{"formula": "MgCu2S2", "sg": "R-3m", "xc": "r2SCAN", "E_f [eV per atom]": -0.73}
{"formula": "orthorhombic gallium vanadate", "sg": "Cmcm", "xc": "HSE06+BSE", "Eb^exc of the direct-exciton ground state [eV]": 1.077, "excitation energy of the lowest-lying bright excitonic state [eV]": 3.848, "n_BSE(589 nm)": 2.161}
{"formula": "tetragonal HgBaAsH", "sg": "P4/nmm", "case": "-0.5% (001) biaxial strain", "xc": "PBEsol", "(001) out-of-plane strain [%]": 0.966}
{"formula": "orthorhombic ZnSn₃O₄ (zinc tin oxide)", "sg": "Pmm2", "xc": "r2SCAN", "remark": "doubtful: it includes the strain energy of another functional's geometry", "E_f [eV per atom]": -1.31}
{"formula": "orthorhombic ordered Mg₀.₅Zn₀.₅O", "sg": "Cmmm", "case": "+1% (001) biaxial strain", "xc": "WC", "calculated direct band gap [eV]": 2.022, "observed": "Mg0.5Zn0.5O (alloy, P63mc): band gap = 4.5 eV (film)"}
{"formula": "monoclinic Ga₂In₃P₄Sb", "sg": "Cm", "case": "sheared by +1.5% between the [100] and [010] axes", "xc": "MACE-MPA-0 (machine-learned potential)", "strain energy Es [meV atom⁻¹]": 0.432, "τ [GPa]": 0.356}
{"formula": "orthorhombic BaTeI", "sg": "Immm", "xc": "PET-MAD-S 1.6 (machine-learned potential)", "bulk modulus B0 [GPa]": 17}
{"formula": "tetragonal Ga₂CS", "sg": "P-4m2", "xc": "TASK", "hole conductivity effective mass (directional harmonic mean) [m_e]": 0.360}
{"formula": "monoclinic Mg₂CuN₂ (magnesium copper nitride)", "sg": "C2/m", "xc": "HSE06", "calculated direct band gap [eV]": 1.464}
{"formula": "trigonal Zr₆N₂O", "sg": "P-31m", "xc": "LDA", "density of electronic states g(E) within roughly 0.2 eV on either side of the Fermi level [states/eV per atom]": 0.851}
{"formula": "trigonal InBaO₆I", "sg": "P312", "xc": "PET-MAD-S 1.6 (machine-learned potential)", "remark": "without LO-TO splitting", "highest Γ-point phonon frequency [1/cm]": 687}
{"formula": "triclinic ordered Mo₀.₇₅W₀.₂₅O₃", "sg": "P1", "case": "+3% (001) biaxial strain", "xc": "r2SCAN", "strain energy Es [meV atom⁻¹]": 3.616}